Crystal	Space group	Case	Theory	Remark	Result	measured
TaC	P63/mmc	started as NiAs type	DFT (LDA)	-	ΔEf -0.30 eV per atom	TaC (Fm-3m): formation enthalpy -144.1 kJ/mol (compiled thermochemical value)
CuSc2	I4/mmm	-	DFT-r2SCAN	-	ΔEf -0.16 eV per atom	-
hexagonal Pd2Si	-	-2% biaxial strain in the (11-20) plane	HISS	-	mean density of states in a window of roughly ±0.2 eV centred on EF 0.151 states/eV per atom; strain energy 6.152 meV/atom; average in-plane stress (tensile positive) -3.604 GPa	-
Hg3PbS2Se2	Fmm2	-	PET-OMat-S (machine-learned potential)	without LO-TO splitting	top zone-centre optical mode 230 cm^-1	-